Calculations on an ultrathin sheet of Ge1 Pb1 Se2 Te1 (bilayer, 180° twist, Se on top of Se) with LDA (remark: doubtful) yield a work function of 6.07 eV. With LDA, we obtain for Pb1 S1 Se1 Sn1 (#123) an energy of formation of -0.51 eV/atom. With SevenNet-l3i5 (machine-learned potential), we obtain for ZrTiSi2N4O2 (P1) (1 + 1 superlattice) a shear modulus (Hill average) of 39.36 GPa, a Young's modulus (Hill average) of 104.7 GPa, a highest zone-centre vibration of the computed cell of 1008 cm⁻¹, a Poisson's ratio (Hill average) of 0.329, a longitudinal speed of sound in a polycrystal of 7.006 km/s and a transverse speed of sound in a polycrystal of 3.535 km/s. Calculations on C1 N1 Nb1 Ta1 (#156) (m/n superlattice, m = 2, n = 2) with PBEsol yield a volume of 10.7 Å³/atom. Calculations on an ultrathin sheet of I1 N1 Nb1 with rev-vdW-DF2 (remark: doubtful: it includes the strain energy of another functional's geometry) yield an energy of formation of -0.43 eV/atom. With PBEsol, we obtain for Ag1 Al1 Te2 (#156) a volume of 30.3 Å³/atom. In the lab, Ag1 Al1 Te2 (I-42d) shows a volume of 29.31 Å³/atom (diffraction). Calculations on C2 N1 P1 Ta2 Zr2 (#123) (m/n superlattice, m = 3, n = 3) with MACE-MPA-0 (machine-learned potential) yield a volume of 12.9 Å³/atom. With PBE, we obtain for ordered GaP0.75As0.25 (#38) an energy of formation of -0.40 eV/atom. Calculations on ZrTaGe2Si2 (C2) (1 + 1 superlattice) with PBE yield a density of states within about 0.4 eV of the Fermi level of 0.286 states/eV per atom. With LDA, we obtain for Co3 Pd1 (#44) a net moment of 1.35 μB/atom. Calculations on Cu3 Mn3 Sn2 (#187) (m/n superlattice, m = 1, n = 1) with PBE yield a density of 8.391 g/cm³, a mean distance to the nearest neighbour of 2.639 Å, a lattice constant a of 5.499 Å, a lattice constant c of 4.480 Å, a mean distance from Mn to its 12 nearest neighbours of 2.737 Å and a mean distance from Cu to its 12 nearest neighbours of 2.744 Å. Calculations on ordered Sc0.5In0.5N (#156) (m/n superlattice, m = 1, n = 1) with PET-OMAD-S (machine-learned potential) yield a shear modulus (Hill average) of 46.79 GPa, a Young's modulus (Hill average) of 126.2 GPa, a highest zone-centre vibration of the computed cell of 575.9 cm⁻¹, a Poisson's ratio (Hill average) of 0.349, a longitudinal speed of sound in a polycrystal of 6.184 km/s and a transverse speed of sound in a polycrystal of 2.977 km/s. Calculations on ordered Al0.5Ga0.5P0.75As0.25 (#38) (m/n superlattice, m = 1, n = 1) with PET-OMat-S (machine-learned potential) yield an energy of formation of -0.49 eV/atom. With GLLB-SC, we obtain for Mg2PI (R3m) a mean electron mass of 0.24 m_e. With PBE, we obtain for Ir2 Ti1 W1 (#25) (remark: doubtful: it includes the strain energy of another functional's geometry) an energy of formation of -0.49 eV/atom. Calculations on Ge2 Mg1 N4 Sn1 (#8) with r2SCAN yield a lattice constant a of 8.960 Å, a lattice constant b of 5.598 Å, a lattice constant c of 5.119 Å, a density of 5.318 g/cm³, a mean distance to the nearest neighbour of 1.909 Å and a β of the conventional cell of 123.1 °. With MS2, we obtain for a sheet of HfSTe a work function of 4.78 eV. With HSE06@PBE, we obtain for an ultrathin sheet of ordered GaTe0.5Se0.5 (parallel bilayer, Se-on-Te stacking) (remark: doubtful) an ionization energy of 5.08 eV. Calculations on Bi1 Cl2 O2 Y1 (#25) (m/n superlattice, m = 3, n = 3) with LDA yield an energy of formation of -2.53 eV/atom. With PET-OMat-S (machine-learned potential), we obtain for MnP (Pnma) an energy of formation of -0.66 eV/atom. When it is measured, the formation enthalpy is -27 kcal/mol, or -0.585 eV/atom (298 K). Calculations on SnGe3TeSe2S (Pm) (3 + 3 superlattice) with rev-vdW-DF2 yield a volume of 25.1 Å³/atom. With PBE, we obtain for Pd1 Rh1 (#59) (m/n superlattice, m = 2, n = 2) a density of 11.86 g/cm³, a mean distance to the nearest neighbour of 2.689 Å, a lattice constant a of 2.753 Å, a lattice constant b of 3.854 Å, a lattice constant c of 5.525 Å and a mean distance from Pd to its 12 nearest neighbours of 2.759 Å. Calculations on antiperovskite Mn3GaC with PET-OMat-S (machine-learned potential) yield an energy of formation of -0.18 eV/atom. Calculations on ordered In0.5Ga0.5As0.5P0.5 (#6) (m/n superlattice, m = 2, n = 2) with PBEsol yield a mean distance from As to its 4 nearest neighbours of 2.534 Å and a mean distance from P to its 4 nearest neighbours of 2.463 Å. With r2SCAN+D3(BJ), we obtain for Al1 B1 Sb2 (#115) a calculated band gap of 0.15 eV. With LDA, we obtain for ZrTiSiGe (Pm) an energy of formation of -0.85 eV/atom. Calculations on InBAl2Sb2AsP (Pmm2) (1 + 1 superlattice) with MACE-MPA-0 (machine-learned potential) yield an energy of formation of -0.01 eV/atom. With PBEsol, we obtain for Co2 O2 Se1 Te1 Zn2 (#156) (m/n superlattice, m = 2, n = 2) a density of 6.156 g/cm³, a mean distance to the nearest neighbour of 2.083 Å, a lattice constant a of 3.498 Å, a lattice constant c of 24.81 Å, a mean distance from Te to its 4 nearest neighbours of 2.596 Å and a mean distance from Se to its 4 nearest neighbours of 2.369 Å. With PBEsol, we obtain for NaAgO (P-42m) (2 + 2 superlattice) (remark: doubtful) a hole mass (harmonic mean over directions) of 0.912 m_e. Calculations on SnGeSi6 (P3m1) (1 + 1 superlattice) with PBEsol yield a density of 3.412 g/cm³, a mean distance to the nearest neighbour of 2.391 Å, a lattice constant a of 3.935 Å, a lattice constant c of 13.06 Å, a mean distance from Sn to its 4 nearest neighbours of 2.526 Å and a mean distance from Ge to its 4 nearest neighbours of 2.411 Å. Calculations on Cd1 Hg2 Mg2 Te6 Zn1 (#25) (m/n superlattice, m = 1, n = 1) with r2SCAN yield a mean electron mass of 0.10 m_e. Calculations on Mo1 Zr2 (#69) with PBE yield an energy of formation of 0.07 eV/atom.